DFT results

GGA-PBEsol gives delafossite CuInO2 [R-3m] a lattice parameter a of 3.295 Å, a unit cell dimension c of 17.27 Å, a ρ of 6.456 g/cm^3, an average nearest-neighbor distance ⟨dNN⟩ of 1.910 Å and a shortest interatomic distance d_min of 1.822 Å. Experiment gives CuInO2 (R-3m) a = 3.292, c = 17.388 Å (diffraction).

GGA-PBE predicts that Zn_{Al} in AlNb6SiC4 [#187] (1 out of 4) has a lattice parameter a of 3.134 Å, a unit cell dimension c of 18.74 Å, a mean dopant–neighbour distance over the 12 closest atoms of 3.013 Å and a relative change in volume per atom of -0.016 %.

DFT-LDA gives the (100) YScO3 surface [#12] (film thickness 17.5 Å) a conduction band minimum below the vacuum level of 2.5 eV.

GGA-PBEsol gives the (001) Co2Rh surface [#71] (film thickness 15.4 Å) a spin polarization P close to the Fermi level of -41.44 % and a maximum spin magnetic moment on a single atom of 1.933 Bohr magnetons.

r²SCAN gives the (010) PdPtSi2 surface [#11] (film thickness 5.3 Å) (remark: doubtful: it includes the strain energy of another functional's geometry) a surface energy γ of 1.5 J/m².

PBEsol+D3 gives N_{Li}^0 in LiNO3 [#167] (simulation box of 40 atoms) a total spin moment per cell of 2 Bohr magnetons and a maximum spin magnetic moment on a single atom of 1.780 Bohr magnetons.

DFT-LDA predicts that a sheet of VF4 [#14] (2-layer slab) has an E_vac − E_VBM of 7.7 eV.

r2SCAN+D3(BJ) gives GaTlSeTe [#160] a lattice parameter a of 4.095 Å, a unit cell dimension c of 24.99 Å, a ρ of 6.596 g/cm^3, an average nearest-neighbor distance ⟨dNN⟩ of 2.659 Å and an average spacing between neighboring layers of 8.332 Å.

GGA-PBEsol gives the (110) surface of ScTaGaAl [Pmm2] (4.7 Å film) a surface energy γ of 1.6 J/m².

GGA-PBE predicts that the (10-10) surface of ScAlN2 [R-3m] (5.3 Å film) has a computed minimum direct energy gap of 0.571 eV.

PBE+D3(BJ) predicts that ordered SnAs0.75P0.25 [#221] has a bulk modulus of 72 GPa.

MACE-MPA-0 (machine-learned potential) gives dolomite-type BaB2TiO6 [R-3] a ΔHf of -3.0 eV atom⁻¹.

PBE+D4 predicts that SrBa2Cl6 [#189] has a me* of 0.57 m_e.

GGA-PBE gives ordered Sn1.5Ge0.5C [#156] a volume of 20 Å³ per atom.

GGA-PBEsol gives hexagonal Li3P (at a (0001) biaxial strain of +2%) a lattice parameter a of 4.314 Å and a unit cell dimension c of 7.496 Å. Experimentally, unstrained Li3P (Na3As type, P63/mmc) has a = 4.26, c = 7.58 Å.

DFT-LDA predicts that GeSb2Se2Te2 [#160] (remark: doubtful: it includes the strain energy of another functional's geometry) has a ΔHf of -0.2 eV atom⁻¹.